At the HSE06 level, In3AlP3Sb (Pmm2) (+3% biaxial strain in the (100) plane) shows a cell length a of 4.153 angstrom, a lattice parameter b of 8.630 angstrom, a c-axis lattice parameter of 6.146 angstrom, a crystallographic density Dx of 4.418 g/cc, a mean NN distance of 2.542 angstrom and a d_min(In–first shell) of 2.583 angstrom.
At the r2SCAN level, TaNb2Mo3 (P2/m) shows a volume per atom of 16.7 Å^3/atom.
At the rev-vdW-DF2 level, Rb2TaSBr5 (I4mm) (remark: doubtful) shows a hole effective mass (harmonic mean over directions) of 1.183 m_0.
At the r2SCAN level, the sodium beryllium arsenide NaBeAs (P63/mmc) shows a ΔEf of -0.54 eV atom⁻¹.
At the BLYP level, the lutetium hafnium oxide Lu2Hf2O7 (C2/m) (remark: doubtful: it includes the strain energy of another functional's geometry) shows a ΔEf of -3.70 eV atom⁻¹.
According to r2SCAN+D3(BJ)-ATM, the hafnium zirconium sulfide HfZr2S6 (C2/m) has an electron effective mass m* of 0.62 m_0.
According to PBEsol, the sodium cadmium tin telluride Na2CdSnTe4 (I-4) has a volume per atom of 37.3 Å^3/atom.
At the BEEF-vdW level, TaNi2 intermetallic (P6/mmm) shows a volume per atom of 13.3 Å^3/atom. When TaNi2 (I4/mmm) is measured, the volume is 13.23 Å³/atom (diffraction).
At the MACE-MPA-0 (machine-learned potential) level, SrHg2Mg2 intermetallic (I4/mmm) shows a C44 of 19.04 GPa and a Poisson's ratio (Hill) of 0.383.
At the HSEsol level, Ge4AsP3 (I4mm) shows a density of states within about 0.2 eV of the Fermi energy of 0.206 states/eV per atom.
According to TASK, the rubidium yttrium thallium selenide RbY2TlSe4 (P-6m2) has a hole effective mass (harmonic mean over directions) of 1.121 m_0.
At the r2SCAN+D4 level, the cesium potassium thallium chloride CsK2TlCl4 (P2/m) (remark: without LO-TO splitting) shows a highest phonon wavenumber at q = 0 (without LO–TO splitting) of 159 cm⁻¹.
According to LDA, Ta3WMo2 intermetallic (P4/mmm) has a volume per atom of 16.1 Å^3/atom.
At the PBEsol level, K4SSe (R-3m) shows a volume per atom of 34.4 Å^3/atom.
At the MVS level, the hafnium zirconium oxide HfZr2O6 (Cm) shows an electron effective mass m* of 1.21 m_0.
At the HSE06 level, GaAl2As3 (C2221) (on the lattice of GaAl2P3) shows a calculated minimum direct band gap of 1.877 eV.
According to evGW0@PBEsol, the barium tungsten sulfide BaWS4 (I41/a) has a calculated band gap of 3.02 eV.
According to HSE06, Rb2NaAsCl6 (Fm-3m) has an absorption edge at α = 10 μm⁻¹ of 4.254 eV, a spectral reflectance at 589 nm of 9.177 %, a refractive index n (λ = 589 nm) of 1.869, a 589 nm extinction coefficient of 0.000, a refractive index n (λ = 193 nm) of 2.354 and a 193 nm extinction coefficient of 0.719.
At the PBEsol level, MgHgSe2 (C2/m) (remark: doubtful) shows a calculated band gap of 0.79 eV.
At the r2SCAN level, MgRh5 intermetallic (R32) (-1.2% biaxial strain in the (0001) plane) shows a wavenumber of the lowest-lying optical phonon at the Brillouin zone centre (negative if imaginary) of 108.5 cm⁻¹.
At the PET-OMat-S (machine-learned potential) level, AuGeAs2 (C2/m) (+0.75% biaxial strain in the (010) plane) (remark: without LO-TO splitting) shows a highest phonon wavenumber at q = 0 (without LO–TO splitting) of 231 cm⁻¹.
According to PBEsol, V2SiO5 (I41/amd) (-3% uniaxial strain along [001]) (remark: without LO-TO splitting) has a highest phonon wavenumber at q = 0 (without LO–TO splitting) of 967 cm⁻¹.
According to HSE06, CaYRh4 intermetallic (F-43m) has a ΔEf of -0.68 eV atom⁻¹.
At the r2SCAN level, Y6Co4NiPd (I4/mmm) shows a volume per atom of 19.8 Å^3/atom.